| compound | space group | case | expt. | theory | remark | calculated band-gap energy [eV] |
|---|---|---|---|---|---|---|
| zinc-blende beryllium sulphide | - | - | band gap 5.5 eV | DFT (PBE) | - | 3.15 |
| spinel cadmium indium selenide | - | - | CdIn2Se4 (α, P-42m): band gap 1.55 eV (indirect, photoconductivity) | hybrid DFT (HSE06) | doubtful: the step to a band edge, which was taken from another method's bands, may not hold here | 0.95 |
| cubic Li3TaSe2Te2 | No. 216 | - | - | hybrid DFT (HSE06) | - | 2.86 |
| hcp Ag | P63/mmc | +1.5% biaxial strain in the (0001) plane | unstrained Ag (phase not stated): band gap 0 eV (a metal, no gap) | DFT-LDA | - | 0.00 |
| hexagonal Ga2AlN3 | No. 186 | - | Ga2AlN3 (alloy, P63mc): band gap 4.09 eV (film, photoluminescence peak) | PBE0@PBE | - | 4.51 |
| monoclinic Ga3Al4PAs6 | No. 8 | +1% (100) biaxial strain | - | DFT (PBE) | - | 1.01 |
| trigonal Mo3VS7Se | No. 156 | -1.5% (0001) biaxial strain | - | rev-vdW-DF2 | - | 0.00 |
| Ta4Ru2N3 | C2/m | +1.5% biaxial strain in the (001) plane, other dimensions held | - | LAK | - | 0.00 |
| inverse spinel cadmium orthostannate | No. 74 | - | - | GLLB-SC | - | 1.89 |
| monoclinic Sn6SSe3Te2 | No. 12 | -2.4% (001) biaxial strain | - | DFT (PBEsol) | - | 0.00 |
| hexagonal InAlO3 | No. 194 | - | - | DFT (PBE) | - | 2.53 |
| trigonal W3MoS2Se6 | No. 156 | [11-20] axis strained uniaxially by -2.4% | - | HSE06@PBE | - | 1.08 |
| monoclinic ordered W0.25Mo0.75O3 | No. 6 | - | - | HSE06@PBE | - | 2.92 |
| KF | Fm-3m | at 8 GPa | KF (rock-salt, Fm-3m) at ambient pressure: band gap 11.0 eV (approximate) | GW (G0W0@PBE) | - | 10.65 |
| trigonal ordered MoSe0.5Te1.5 | No. 156 | - | - | GW (G0W0@PBE) | - | 0.81 |
| SnGeSi2O8 | Pm | - | - | GW (G0W0@PBE) | - | 4.04 |
| Li4YSbO6 | C2 | - | - | HSE06@PBE | - | 5.40 |
| Hf3ZrO8 | P-43m | - | - | hybrid DFT (HSE06) | - | 5.94 |
| orthorhombic ordered Mg0.25Cd0.75S | No. 38 | - | - | HSEsol | - | 2.37 |
| monoclinic TiPt3S4Se4 | No. 10 | cell parameters taken from ZrPt3S4Se4 | - | r2SCAN+rVV10 | - | 0.19 |
| tetragonal lithium calcium germanate | No. 121 | (001) biaxial strain, ε∥ = -1.5%, ε⊥ = 0 | - | GW (G0W0@PBE) | - | 6.92 |
| HfZrSiGeTe8 | - | two-dimensional structure, +2% uniaxial strain along the shortest lattice vector, other dimensions fixed | - | revPBE | - | 0.87 |
| orthorhombic lanthanum manganite | - | +1.6% (001) biaxial strain | LaMnO3 (Pnma): optical gap 1.5 eV (roughly, the onset of absorption, between 10 and 300 K, by reflectance and Kramers–Kronig analysis, on a twinned crystal) | optB86b-vdW | - | 0.00 |
| monoclinic Fe2MnNiB4 | No. 6 | - | - | DFT-LDA | - | 0.00 |
| w-boron nitride | - | (10-10) biaxial strain, ε∥ = +1.6%, ε⊥ = 0 | unstrained BN (phase not stated): band gap 6.4 eV (300 K, indirect) | HSE06@PBE | - | 6.55 |
| AgCdVO4 | Pnma | -3.6% uniaxial strain along [001] | - | hybrid DFT (HSE06) | - | 3.35 |
| orthorhombic ordered Hf0.5Zr0.5O2 | No. 65 | at 12 GPa | - | GW (G0W0@LDA) | - | 5.66 |
| orthorhombic cobalt digermanide | No. 64 | [010] axis strained uniaxially by +0.5% | unstrained CoGe2 (phase not stated): band gap 0 eV (metallic, no gap) | DFT (PBEsol) | - | 0.00 |
| orthorhombic TiW2CN2 | No. 38 | - | - | DFT-LDA | - | 0.00 |
| orthorhombic ordered Mg0.5Cd0.5F2 | No. 65 | +0.5% (001) biaxial strain | - | HSE06@PBE | - | 6.27 |
| trigonal Cu2GeHfO4 | No. 164 | - | - | hybrid DFT (HSE06) | - | 0.00 |
| trigonal HfSnS2Se2 | No. 156 | -3.6% (0001) biaxial strain | - | PBE0 | - | 1.53 |